crystal & symmetry & method & remark & result & lab value \\
\hline
TaW3 & P2/m & SevenNet-0 (machine-learned potential) & - & Voigt–Reuss–Hill shear modulus 45.52 GPa; Young's modulus (Voigt–Reuss–Hill average) 129.6 GPa; Voigt-Reuss-Hill Poisson ratio ν_VRH 0.423; longitudinal acoustic velocity (polycrystalline average) 4.327 km/s; isotropic aggregate VS 1.578 km/s; elastic Debye temperature θD 209.0 K & - \\
WZrS₄ & C2 & HSEsol & doubtful: it includes the strain energy of another functional's geometry & relative energy E_rel (reference: I4̄ ordering) -84.29 meV/atom & - \\
Ag4OS & P-43m & PBE0@PBE & - & calculated band gap 2.6 eV & - \\
rock-salt germanium telluride & - & PBEsol & - & Voigt-Reuss-Hill Poisson ratio ν_VRH 0.178; longitudinal acoustic velocity (polycrystalline average) 4.279 km/s; isotropic aggregate VS 2.679 km/s; elastic Debye temperature θD 297.6 K & GeTe (R3m): Poisson's ratio 0.27 (resonant ultrasound spectroscopy at room temperature), longitudinal speed of sound 3.3 km/s (polycrystal, resonant ultrasound spectroscopy), transverse speed of sound 1.8 km/s (polycrystal, resonant ultrasound spectroscopy); GeTe (trigonal, distorted NaCl, R3m): Debye temperature 205 K (calorimetric, three-dimensional Debye fit, 50 K to room temperature) \\